A Bi-for-P substitution in beta-zinc diphosphide in P2₁/c, #14 was studied in the study of a defect (r²SCAN, against HSE06's band edges), where its E_form (mid-gap Fermi level, growth conditions favoring the defect) equals 1.06 eV. InSb₃Te₆ in R3̄m, #166 (temperature: 300, doping: 20) was studied in r²SCAN with spin-orbit coupling, where its conductivity effective mass at an electron concentration of 10²⁰ cm⁻³ and 300 K equals 0.28 m_0, its conductivity effective mass at a hole concentration of 10²⁰ cm⁻³ and 300 K equals 0.31 m_0, its power factor S²σ at optimal hole doping at 300 K for a relaxation time of 10 fs equals 24.3 μW/(cm K²) and its best-axis power factor S²σ at optimal hole doping at 300 K for a relaxation time of 10 fs equals 29.5 μW/(cm K²). the AlCoNi₂Si₅ (112̄) surface in C2/c, #15 (no spin) was studied in r²SCAN, where its surface formation energy equals 1.56 J/m². the B2 CoSc (221) surface was studied in r²SCAN, where its vacuum work function equals 3.48 eV. Ge₄LaMn₆Sn₂ in P6/mmm, #191 was studied in r²SCAN, where its shear modulus equals 48 GPa and its Young modulus equals 118 GPa. kesterite Ag₂GeS₄Zn in I4̄, #82 was studied in TASK, where its computed difference between the minimum direct gap and the fundamental gap with the TASK functional equals 0.00 eV. Bi₂Pb₄Te₇ in R3̄m, #166 was studied in r²SCAN+rVV10, where its mean atomic volume equals 34.5 Å³ per atom. When IrNb3 (Pm-3n) is measured, the band gap is 0 eV (a metal, no gap). Within r²SCAN+rVV10, A15 IrNb₃ is found to have a computed VBM–CBM gap of 0.00 eV. When NaTaO3 (perovskite, Pnma) is measured, the band gap is 4.0 eV (approximate). Within HSE06, sodium tantalate (NaTaO₃) in C2/m, #12 is found to have a computed smallest direct gap of 5.38 eV and a computed band-gap energy (incl. SOC) of 5.27 eV. Within r²SCAN+rVV10, the (001) surface of HgCd2Te2Se in I-4m2 (remark: may be polar) is found to have a surface formation energy of 1.12 J/m². AsBi₃Te₃ in R3m, #160 was studied in HSE06+D3, where its computed VBM–CBM gap equals 0.13 eV. Within r²SCAN, BaMg₂O₃ in P3̄m1, #164 is found to have a mean atomic volume of 12.7 Å³ per atom.